When monoclinic Y$_{10}$PN (No. 10) (+3% biaxial strain in the (001) plane, other dimensions held) is calculated with r2SCAN (remark: without LO-TO splitting), the top zone-centre optical mode is 359 cm^-1.
We ran r2SCAN+D3(BJ) on monoclinic Bi$_{3}$ScS$_{3}$Te$_{3}$ (No. 6) (remark: without LO-TO splitting) and found that its top zone-centre optical mode is 269 cm^-1.
When rhombohedral NaBiSe$_{2}$ (No. 166) (on the lattice of NaErSe2) is calculated with PBEsol (remark: without LO-TO splitting), the top zone-centre optical mode is 181 cm^-1.
We ran MACE-MPA-0+D3(BJ) (machine-learned potential) on hexagonal SrLiBi (No. 194) (remark: without LO-TO splitting) and found that its top zone-centre optical mode is 347 cm^-1.
We ran r2SCAN on Lu2Hf2O5Se2 (I4/mmm) (on the lattice of La2Hf2O5Se2) (remark: without LO-TO splitting) and found that its top zone-centre optical mode is 798 cm^-1.
We ran BEEF-vdW on monoclinic AgCuGa$_{2}$Te$_{3}$S (No. 8) (+3% biaxial strain in the (001) plane) (remark: without LO-TO splitting) and found that its top zone-centre optical mode is 262 cm^-1.
When SnC2O4 (C2/c) is calculated with LDA (remark: without LO-TO splitting), the top zone-centre optical mode is 1653 cm^-1.
We ran HISS on orthorhombic Sc$_{4}$In$_{2}$AsTe (No. 65) (remark: without LO-TO splitting) and found that its top zone-centre optical mode is 252 cm^-1.
We ran MACE-MPA-0 (machine-learned potential) on cubic AgNi$_{4}$Sn (No. 216) (remark: without LO-TO splitting) and found that its top zone-centre optical mode is 305 cm^-1.
Experimentally, CdS (F-43m) has a highest zone-centre phonon of 246 cm⁻¹ (film, 4.1 nm, 100 K, in situ resonant Raman). We ran r2SCAN on tetragonal cadmium sulfide (No. 87) (remark: without LO-TO splitting) and found that its top zone-centre optical mode is 338 cm^-1.
When Sb2Se3 (Pnma) is measured, the highest zone-centre phonon is 213 cm⁻¹ (at 300 K, by Raman spectroscopy, on a single crystal). When antimonselite (antimony selenide) (-3% biaxial strain in the (010) plane, other dimensions held) is calculated with r2SCAN+D3(BJ) (remark: without LO-TO splitting), the top zone-centre optical mode is 229 cm^-1.
When Mn2N (P63/mmc) is calculated with PET-OMat-S (machine-learned potential) (remark: without LO-TO splitting), the top zone-centre optical mode is 566 cm^-1.